r2SCAN run on LiSnF3 [R3m, no. 160] finished: electronic permittivity by r2SCAN = 2.99
HSE06 run on SrBiO2Br [Cmcm] finished: computed band gap = 4.21 eV
r²SCAN+rVV10 run on LiBiO2 [Cc, no. 9] finished: density = 7.39 g/cm³, cohesive energy = 4.01 eV/atom
r²SCAN+rVV10 run on ZnTe [F-43m] finished: volume = 28.1 Å³/atom [experimental value: volume = 28.22 Å³/atom (diffraction)]
r2SCAN run on KTcO(PO4) [Cm, no. 8] finished: formation energy = -2.08 eV/atom
r2SCAN run on KCuH4 [I4/mcm] finished: density = 2.15 g/cm³, cohesive energy = 2.30 eV/atom
PBE run on rubidium tetrafluoroaluminate [I-42m, no. 121] finished: formation energy = -3.30 eV/atom
r2SCAN run on RbPaS3 [Pm-3m, no. 221] finished: density = 4.72 g/cm³, energy above competing phases = -65 meV/atom, cohesive energy = 4.99 eV/atom